1. cuprostibite (dicopper antimonide): PBE+D3 enthalpy of formation 0.02 eV per atom; vs experiment: formation enthalpy -12 kJ/mol, or -0.04 eV/atom (thermochemical compilation)
2. Na2SrGeS4 (R3c, rhombohedral): OFR2 enthalpy of formation -1.26 eV per atom
3. AgVO2(IO3)2 (Pccn, orthorhombic): DFT (PBEsol) enthalpy of formation -0.90 eV per atom
4. rhombohedral trinickel disulphide: MACE-MPA-0 (a learned potential that was trained on PBE), at its own relaxed structure and not DFT's enthalpy of formation -0.35 eV per atom; vs experiment: formation enthalpy -216.3 kJ/mol (heazlewoodite, 298.15 K)
5. Rb2CuCl4 (rubidium tetrachlorocuprate(II)) (Cmce, orthorhombic): revTPSS enthalpy of formation -1.38 eV per atom
6. Na2Ti3O7 (disodium trititanate) (P21/m, monoclinic): PBE+D3 enthalpy of formation -2.80 eV per atom; vs experiment: formation enthalpy -850 kcal/mol, or -3.072 eV/atom (298 K)
7. hexagonal chromium(I) hydride: HSEsol enthalpy of formation -0.04 eV per atom; vs experiment: formation enthalpy -6 kJ/mol (298 to 423 K)
8. C15 YFe2 (Fd-3m): r2SCAN meta-GGA enthalpy of formation 0.04 eV per atom
9. ThCr2Si2-type BaPd2As2 (I4/mmm, tetragonal): r2SCAN meta-GGA enthalpy of formation -0.83 eV per atom
10. pyrite-type osmium(IV) sulfide: PET-OMATPES (a learned potential that was trained on r2SCAN), at its own relaxed structure and not DFT's enthalpy of formation -0.49 eV per atom; vs experiment: formation enthalpy -146.02 kJ/mol (298 K)
11. TaPt3 (P21/m): optB86b-vdW enthalpy of formation -0.73 eV per atom
12. Cs2CrO4 (dicesium chromate) (Pnma, orthorhombic): SCAN enthalpy of formation -2.20 eV per atom; vs experiment: formation enthalpy -341.57 kcal/mol (298 K)